Simulation summary

compound  space group  case  theory  remark  result  experiment
EuAuAs  P6_3/mmc, hexagonal  Ge_As, 1 of 8 replaced  PBEsol  -  spin polarisation of the electronic states near the Fermi level 96.57 %; total magnetic moment per cell 55.03 μ_B; maximum local spin moment 6.799 μ_B  -
Cd4GeSiO8  P2/m, monoclinic  neutral Vac_O (next to 1 Si), supercell of 28 atoms  r2SCAN  -  average outward movement of the atoms coordinating the defect site 0.227 Å; greatest distance moved by any host atom 0.227 Å  -
LiCaGaF6  P312, trigonal  -  r2SCAN  -  me* 0.61 m_e  -
HfNbNiSi2  C2/m  (010) surface, 5.7 Å film  HSE06  -  workfunction 4.29 eV  -
lutetium orthophosphate  I4_1/a, tetragonal  Mg_Lu, 1 of 4 replaced  HSE06  -  theoretical maximum gap around the Fermi energy 6.949 eV; theoretical highest occupied to lowest unoccupied eigenvalue gap 0.382 eV; total magnetic moment per cell 1 μ_B; maximum local spin moment 0.190 μ_B  undoped LuPO4 (I41/amd): optical gap = 8.6 eV (host exciton creation energy)
Sr4PSbICl  P2/m, monoclinic  -  WC  doubtful: it includes the strain energy of another functional's geometry  ΔHf -1.52 eV per atom  -
In4Se3S  R3m, rhombohedral  -  r2SCAN+D3(BJ)  -  unit cell dimension a 3.986 Å; lattice parameter c 50.12 Å  -
K3SeO4F  I4/mcm  Br substituting for F, 1 in 4  r2SCAN+D3(BJ)  doubtful: the cell isn't fully relaxed  ΔE_sub 2.40 eV  -
CeTi2O6  P-31m, trigonal  -  LDA+U  -  harmonic mean of the directional hole effective masses 2.714 m_e  -
Ru3Rh2Co7  P3m1, trigonal  -  r2SCAN  doubtful  bulk modulus B 244 GPa  -
HfS2  Fd-3m  -  PBEsol  -  me* 0.26 m_e  -
Sr2PdAl  R3m  (11-20) surface, 8.7 Å film  PBEsol  doubtful  mean density of states in a window of roughly ±0.2 eV centred on EF 0.888 states/eV per atom  -
NbRhNi4  F-43m, cubic  Hf_Nb, 1 of 4 replaced  r2SCAN  -  ΔE_sub -0.86 eV  -
L21 YPd2Sn(110) surface  -  9.5-Å-thick slab  HISS  -  workfunction 3.41 eV  -
CaLa2Zn  P4mm, tetragonal  -  r2SCAN  -  unit cell dimension a 3.704 Å; lattice parameter c 9.367 Å; mass per unit volume 4.952 g/cm3; average nearest-neighbor distance 3.319 Å; minimum nearest-neighbour distance 3.178 Å  -
Ta3MoSi2  Fmm2, orthorhombic  -  HSE12s+SOC  -  mean density of states in a window of roughly ±0.2 eV centred on EF 0.568 states/eV per atom  -
Ta4Ru5Zn  P4/mmm, tetragonal  neutral Vac_Zn, supercell of 40 atoms  r2SCAN  -  average outward movement of the atoms coordinating the defect site -0.021 Å; greatest distance moved by any host atom 0.091 Å  -
Rb2Co2NiS4  Fmmm, orthorhombic  neutral Vac_Ni, relative to the pure elements, supercell of 36 atoms  PBEsol  -  formation enthalpy 1.81 eV  -
Ca2Ag3AlSn4  P-4m2, tetragonal  neutral Ag_i, supercell of 30 atoms  HSE06  -  mean density of states in a window of roughly ±0.4 eV centred on EF 0.178 states/eV per atom  -
rutile HfO2  P42/mnm  neutral O vacancy, 24-atom cell  HSE06  -  theoretical maximum gap around the Fermi energy 3.084 eV; theoretical highest occupied to lowest unoccupied eigenvalue gap 2.104 eV  undoped HfO2 (phase not stated): band gap = 5.55 eV
PtGaAl4(110) surface  I4_1/amd, tetragonal  8.4-Å-thick slab  HSE06  doubtful: it includes the strain energy of another functional's geometry  specific surface energy 1.34 J/m²  -
Pt2SSe3  P3m1, trigonal  -  r2SCAN+D3(BJ)  -  unit cell dimension a 3.684 Å; lattice parameter c 10.41 Å  -
MnFe2Co(11-20) surface  P-6m2, hexagonal  7.3-Å-thick slab  PBEsol  doubtful  average nearest-neighbor distance 2.344 Å; vertical distance between the film's topmost and bottommost nuclei 6.108 Å; minimum nearest-neighbour distance 2.290 Å  -
ScHf3C2S2  P3m1  -  PBEsol  without LO-TO splitting  highest phonon wavenumber at q = 0 (without LO–TO splitting) 600 1/cm  -